Task: estimate the r2SCAN+SOC result for Ti2NbSn intermetallic [Ama2].
Answer: volume 18.1 Å3/atom

Task: estimate the mBEEF result for MgLa intermetallic [P4/nmm].
Answer: volume 29.8 Å3/atom
When MgLa (Pm-3m) is measured, the volume is 31.05 Å³/atom (diffraction).

Task: estimate the r2SCAN+rVV10 result for Ga2Al2As3Sb [C2] (-2% biaxial strain in the (001) plane).
Answer: volume 23.5 Å3/atom

Q: What does r2SCAN give for Al3GaGeSb2Te [Cm]?
A: The volume is 28.1 Å3/atom.

Q: What does PET-MAD-S 1.6+D3(BJ) (machine-learned potential) give for BTe [R-3m]?
A: The volume is 20.2 Å3/atom.

Task: estimate the PBEsol result for FePtCoNi5 intermetallic [P4/mmm].
Answer: volume 11.2 Å3/atom

Q: What does PET-OMat-S (machine-learned potential) give for HfCoGe2 [P4/nmm]?
A: The volume is 15.9 Å3/atom.

Task: estimate the N12 result for ordered In0.5Ga0.5N [R-3m].
Answer: volume 10.8 Å3/atom

Q: What does r2SCAN give for Ir2In2B [Immm]?
A: The volume is 15.9 Å3/atom.

Q: What does r2SCAN give for yttrium gallium aluminum nitride (Y3GaAlN5) [R3m]?
A: The volume is 15.2 Å3/atom.

Q: What does rVV10 give for Zr3S5Te [P31m]?
A: The volume is 25.1 Å3/atom.

Task: estimate the PET-OMAD-S (machine-learned potential) result for cadmium tungsten nitride (CdWN2) [P63/mmc].
Answer: volume 11.2 Å3/atom

Q: What does rSCAN give for molybdenum arsenide (MoAs) [P-6m2] (-2% axial strain in the [0001] direction)?
A: The volume is 16.0 Å3/atom.

Task: estimate the SevenNet-0 (machine-learned potential) result for manganese oxide (MnO) [P42/mmc] (remark: not the ground state).
Answer: volume 13.5 Å3/atom
Measurements on MnO (Fm-3m) find a volume of 11.02 Å³/atom (diffraction).

Task: estimate the HSE06 result for silver indium oxide (Ag2InO4) [I41/a].
Answer: volume 12.0 Å3/atom

Q: What does r2SCAN give for lithium cadmium indium selenide (LiCdInSe3) [Cm] ((001) biaxial strain, ε = +2.4%)?
A: The volume is 27.6 Å3/atom.

Task: estimate the r2SCAN result for MgBaAsBr [P4/nmm] ((110) biaxial strain, ε = -2%).
Answer: volume 28.7 Å3/atom

Task: estimate the MACE-MPA-0 (machine-learned potential) result for yttrium gold oxide (Y2AuO2) [I4/mmm].
Answer: volume 18.6 Å3/atom

Task: estimate the rVV10 result for tin selenide (SnSe) [P3m1] (remark: doubtful: it relaxed to a cell whose proportions differ from the given one's by over 8%).
Answer: volume 31.2 Å3/atom
In the lab, SnSe (Fm-3m) shows a volume of 27.27 Å³/atom (diffraction).

Q: What does EAM (force field) give for CoPd3Ni8 intermetallic [C2/m]?
A: The volume is 12.0 Å3/atom.

Task: estimate the LDA result for cadmium tin telluride (Cd4SnTe5) [R-3m].
Answer: volume 27.3 Å3/atom

Task: estimate the r2SCAN+D3(BJ)-ATM+SOC result for Ta3ZrSi4Te4 [I4mm] ((001) biaxial strain, ε = -1.2%).
Answer: volume 21.1 Å3/atom

Task: estimate the PBEsol result for CsIBr2 [P63/mmc].
Answer: volume 59.0 Å3/atom

Q: What does optB88-vdW give for NiS6F2 [C2/m]?
A: The volume is 18.5 Å3/atom.